We ran DFT (PBEsol) on Ir4As4TeSe3 (R3) and found that its average electron effective mass is 0.65 m_0.
When a substitutional As impurity at the Se site in Sc2SSe2 (Immm) (10% As) is calculated with DFT (r2SCAN), the a is 3.704 angstrom, the lattice constant b is 5.409 angstrom, the length of lattice vector c is 11.58 angstrom, the average nearest-neighbor distance at the 4-coordinate dopant site is 2.744 angstrom and the lattice volume change on a per-atom basis is 0.029 %.
We ran hybrid DFT (HSE06) on Li substituting for Pd (4-fold site) in Ba2YPd3Sb4 (C222) (1 in 9) and found that its electronic density of states near the Fermi level (within about 0.4 eV) is 0.233 states/eV per atom.
When U4Sb4Bi3As (I-42m) is calculated with DFT (PBEsol), the formation energy per atom is -0.08 eV per atom.
We ran hybrid DFT (HSE06) on a substitutional B impurity at the Si site (site 3 of 7) in Ge5Si7 (Pmm2) (1 in 28) (remark: doubtful: the cell isn't fully relaxed) and found that its theoretical largest energy gap near the Fermi level is 0.809 eV and its theoretical E_gap (HOMO-LUMO) is 0.000 eV.
When neutral antisite Ni on the Si sublattice in SrNi3Si2 (P63/mmc) (36-atom cell) is calculated with PBEsol+DMFT, the long-time d-shell moment in the paramagnet (maximum over sites) is 0.155 μB and the largest instantaneous d-electron local moment is 1.012 μB.
We ran vdW-DF-cx on a substitutional Cu impurity at the Pd site in delta-Pd2Al3 (1 in 18) (remark: doubtful: it includes the strain energy of another functional's geometry) and found that its ΔE_sub is 1.29 eV.
When a neutral Hf vacancy (site 1 of 2) in HfTaNbC3 (P4mm) (48-atom cell) is calculated with DFT (r2SCAN), the electronic density of states near the Fermi level (within about 0.4 eV) is 0.266 states/eV per atom.
When a neutral Ge vacancy defect in Ca2Ir2GeSi (P4mm) (24-atom cell, from the pure elements) is calculated with MACE-MPA-0 (machine-learned potential), the defect formation energy is 2.66 eV.
We ran DFT-LDA on the (001) surface of Au2Ag (I4/mmm) (18.4 Å film) and found that its electronic density of states near the Fermi level (within about 0.2 eV) is 0.295 states/eV per atom.
When a substitutional Sb impurity at the Zn site in CdHg2ZnTe4 (P-42m) (1 in 4) is calculated with DFT (r2SCAN) (remark: doubtful), the ΔE_sub is 2.32 eV.
When the (100) surface of HfNb2Sn (P21/m) (8.5 Å film) is calculated with DFT (r2SCAN), the average distance from each atom to its closest neighbor is 2.813 angstrom, the slab thickness d between the centres of the outermost atoms is 6.761 angstrom and the minimum distance between any two atoms is 2.688 angstrom.
When a (110) slab of La4Pd2Sn5 (C2/m) (12.9 Å film) is calculated with DFT (r2SCAN), the workfunction is 3.88 eV.
When a (110) slab of Mn2ZnGa (Fm-3m) (6.2 Å film) is calculated with DFT (r2SCAN), the electronic density of states near the Fermi level (within about 0.2 eV) is 0.583 states/eV per atom, the spin polarization near the Fermi level is -50.72 % and the maximum site-projected spin moment is 4.141 μB.
When Ba substituting for K in CsKCdPb (Ama2) (25% Ba) is calculated with DFT (r2SCAN), the a is 6.715 angstrom, the lattice constant b is 8.931 angstrom, the length of lattice vector c is 11.55 angstrom, the average nearest-neighbor distance at the 15-coordinate dopant site is 4.234 angstrom and the lattice volume change on a per-atom basis is -1.229 %.
We ran hybrid DFT (HSE06) on a (11-20) slab of Ir2BiO6 (P-31m) (10.6 Å film) (remark: not the ground state; doubtful) and found that its E_vac − E_CBM is 5.56 eV.
When the (010) surface of Ba2SrReO6 (C2/m) (6.0 Å film) is calculated with DFT (PBEsol) (remark: doubtful: the average over energy may be far from the value at the Fermi level itself, and can even change the other way), the electronic density of states near the Fermi level (within about 0.2 eV) is 0.530 states/eV per atom.
When Zr2TiMoSe8 (C2/m) is calculated with DFT-LDA (remark: doubtful: it includes the strain energy of another functional's geometry), the formation energy per atom is -1.02 eV per atom.
When neutral antisite Te on the S sublattice (site 2 of 4) in Cd3Zn3S4Te2 (P3m1) (36-atom cell) is calculated with HSE12s, the theoretical largest energy gap near the Fermi level is 1.452 eV and the theoretical E_gap (HOMO-LUMO) is 1.452 eV.
When a substitutional Ag impurity at the Pt site in Ir2Pt (P-3m1) (1 in 9) is calculated with vdW-DF2, the electronic density of states near the Fermi level (within about 0.4 eV) is 1.157 states/eV per atom.
We ran DFT (r2SCAN) on Sn substituting for In (site 5 of 5) in In7GaTe8 (C2) (1 in 14) and found that its a is 11.14 angstrom, its lattice constant b is 8.587 angstrom, its length of lattice vector c is 11.22 angstrom, its average nearest-neighbor distance at the 4-coordinate dopant site is 2.916 angstrom and its lattice volume change on a per-atom basis is 0.497 %.
In the lab, V5S8 (C2/m) shows an ordered moment of 1.5 μB (for V, neutron diffraction). When V5S8 (C2/m) is calculated with HSE12s, the maximum site-projected spin moment is 1.955 μB.
We ran DFT (r2SCAN) on CoCrAs2 (Pmn21) and found that its electronic density of states near the Fermi level (within about 0.4 eV) is 0.424 states/eV per atom, its spin polarization near the Fermi level is 29.34 % and its maximum site-projected spin moment is 2.715 μB.
When a substitutional Pd impurity at the Ni site (site 1 of 4) in NbNi9Si2 (P4/mmm) (1 in 36) is calculated with DFT (r2SCAN), the ΔE_sub is 0.44 eV.